DFT results

Task: estimate the HSE06@PBE result for K6ZnS4 (P63mc) (on the lattice of K6ZnSe4).
Answer: computed direct gap Eg,dir 2.716 eV

Q: What does optB88-vdW give for hexagonal GaS (P-6m2, No. 187)?
A: The computed direct gap Eg,dir is 1.317 eV.
In experiments on GaS (P63/mmc), the smallest direct gap is 2.92 eV (modulated reflectance at room temperature).

Task: estimate the DFT (PBE) result for SnSi7C8 (R3m) (-1% uniaxial strain along [0001]).
Answer: computed direct gap Eg,dir 1.884 eV

Task: estimate the HSE06@PBE result for Sn3Ge5Se7Te (Pm) (+1.8% shear strain between [100] and [010]).
Answer: computed direct gap Eg,dir 1.060 eV